DFT results

lithium niobite (LiNbO2) / HSE06 / calculated band gap 2.41 eV
HfSbCl (P3m1), 2D form, number of layers: 1 / LDA (remark: doubtful: it includes the strain energy of another functional's geometry) / ΔHf -0.95 eV/atom
diamond-cubic Ge (Fd-3m), carbon on a lattice site, 1 out of 32 / r2SCAN (remark: doubtful: it includes the strain energy of another functional's geometry) / substitution energy E_sub 2.20 eV
FeB4 (Pnnm), (001) surface, 9.0 Å film / LDA (remark: doubtful) / density of states within about 0.2 eV of the Fermi energy 0.405 states/eV per atom
TiO2(B) / Buckingham (force field) / average volume per atom 11.9 Å^3/atom [measured: TiO2 (P42/mnm): volume 10.41 Å³/atom (diffraction)]
ordered GaTe0.5S0.5, 2D form / LDA (remark: doubtful) / E_vac − E_CBM 4.00 eV
sphalerite ZnSe(110) surface, 6.0-Å-thick slab / PBEsol / specific surface energy 0.44 J/m^2 [measured: surface energy 0.6 J/m² ((110) face, fracture energy, fracture experiments)]
ZrSnS4 (P2/m), 2D form, 2-layer-thick film / optB88-vdW / E_vac − E_CBM 6.48 eV
Lu2S3 (R-3c), (0001) surface, 9.0 Å film / PBEsol / VBM depth below vacuum 7.03 eV
PaIr3 (P4/mmm), neutral vacancy on the iridium sublattice (site 1 of 2), biaxial ε∥ = +2.4% on (001), 32 atoms/cell / PBEsol / density of states within about 0.4 eV of the Fermi energy 0.618 states/eV per atom
Mg3S2Te (P31m) / PET-MAD-S 1.6 (machine-learned potential) / ΔHf -1.44 eV/atom
CaHF(110) surface (F-43m), 11.6-Å-thick slab / PBE / extent of the slab's atomic coordinates along the surface normal 9.804 Å / smallest interatomic separation 2.235 Å
Ta (Im-3m), W substituting for Ta, 1 in 32 / PBEsol / cell parameter a 3.278 Å / average distance from the dopant site to its 8 nearest neighbors 2.797 Å / ΔV/V (per-atom volumes) -0.403 %
Mg3Sc (P63/mmc) / LDA / ΔHf -0.03 eV/atom
Ti8C5 (R-3m), neutral nitrogen interstitial defect, 26-site supercell, μ_Ti at the Ti-rich limit / PBEsol / formation energy -3.98 eV
Ir3Pt(010) surface (Pmmn), 3.8-Å-thick slab / PET-OMAD-S (machine-learned potential) / specific surface energy 2.75 J/m^2